* cubic RbKCa2F6 (space group Fm-3m): SevenNet-l3i5 (machine-learned potential) (remark: without LO-TO splitting) highest phonon wavenumber at q = 0 (without LO–TO splitting) 454 1/cm
* BaYMn2O5 (space group P4/mmm), +2.4% uniaxial strain along [001]: r2SCAN meta-GGA (remark: not the ground state) net magnetization 0.97 μ_B/atom; vs experimental value: unstrained BaYMn2O5 (P4/nmm): saturation moment per atom = 0.1056 μB (powder, magnetization)
* orthorhombic Ge4SSe3 (space group Pmc21), uniaxial [100] strain of -1%: rev-vdW-DF2 longest Se bond length in the first coordination shell 2.608 Å, average Poisson strain 0.474 %
* KBiCl4, sheet: DFT (PBEsol) in-plane ⟨Y2D⟩ 14.24 N/m
* In2Ga3AlAs6 (space group P1), -1.2% biaxial strain in the (001) plane: r2SCAN meta-GGA harmonic mean of the directional hole effective masses 0.148 m₀, strain energy 3.731 meV/atom, average in-plane normal stress (+ tensile, − compressive) -1.977 GPa
* A15 Nb3Sn: r2SCAN meta-GGA cell length a 5.304 Å, density ρ 8.848 g/cm³, mean nearest-neighbor separation 2.730 Å; vs experimental value: a = 5.291 Å (Cr3Si type, 75 at.% Nb), density = 8.91 g/cm³ (x-ray lattice parameters)
* hexagonal V2WMoS8 (space group P-6m2): PBE+D3(BJ) electronic density of states near the Fermi level (within about 0.4 eV) 0.294 states/eV per atom, degree of spin polarisation around EF -19.49 %, largest local spin magnetic moment μ_spin 0.699 μB
* BiTiO3 (space group Pm-3m), at 8 GPa: r2SCAN meta-GGA atomic volume 11.8 Å3/atom
* sinoite (Si2N2O): DFT-LDA εs 6.2; vs experimental value: static permittivity = 6.1 (orthorhombic, ceramic, sintered with Li2O additive)
* orthorhombic Ni2AlAs (space group Pmc21), (010) plane strained biaxially by -3%: DFT-LDA calculated band-gap energy 0.00 eV
* scheelite-type KO4I: DFT (PBEsol) (remark: without LO-TO splitting) highest phonon wavenumber at q = 0 (without LO–TO splitting) 825 1/cm
* rhombohedral Pb2Hg2S3Se (space group R3m): r²SCAN+rVV10 harmonic mean of the directional hole effective masses 0.628 m₀
* tetragonal HfZrO4 (space group I-4m2): DFT (PBE) atomic volume 14.4 Å3/atom
* B1 InN: DFT (PBE) atomic volume 13.0 Å3/atom; vs experimental value: InN (P63mc): volume = 15.39 Å³/atom (diffraction)
* monoclinic Pb6S3SeTe2 (space group C2/m): DFT (PBE) cell length a 14.61 Å, lattice constant b 4.402 Å, cell length c 12.46 Å, density ρ 7.666 g/cm³, mean nearest-neighbor separation 3.053 Å, lattice angle β of the conventional cell 115.2 °
* rhombohedral Al2NP (space group R3m), uniaxial [1-100] strain of -3%: MACE-MPA-0 (machine-learned potential) atomic volume 15.0 Å3/atom
* monoclinic Ge3Si13 (space group Pm), +1.5% (001) biaxial strain, out-of-plane dimension fixed: DFT (PBE) mean nearest-neighbor separation 2.396 Å, shortest Ge nearest-neighbour distance 2.431 Å, longest Ge bond length in the first coordination shell 2.453 Å
* tetragonal ZnRhCrO4 (space group P4322): PBE+U E_f -1.81 eV/atom
* cubic CsH (space group Pm-3m): DFT-LDA calculated band-gap energy 2.45 eV; vs experimental value: CsH (Fm-3m): band gap = 4.4 eV (at zero pressure)
* monoclinic MnBr2 (space group C2/m), [010]–[001] shear strain: +1.5%: LDA (VWN) largest local spin magnetic moment μ_spin 4.370 μB; vs experimental value: unstrained MnBr2 (trigonal, P-3m1): ordered moment = 5 μB (for Mn, 1.35 K)
* orthorhombic BeZnO2 (space group Pmn21), -3% (001) biaxial strain, out-of-plane dimension fixed: optB88-vdW strain energy 15.98 meV/atom, average in-plane normal stress (+ tensile, − compressive) -11.29 GPa
* SnSi3 (space group P3m1): DFT (PBE) minimum optical phonon frequency ω_min at the Γ point (imaginary modes negative) 70.42 1/cm
* beta-NaS: DFT (PBE) atomic volume 22.6 Å3/atom; vs experimental value: NaS (R-3m): volume = 26.23 Å³/atom (diffraction)
* Na3PdMnO4 (space group Cmcm): PBE+U atomic volume 15.1 Å3/atom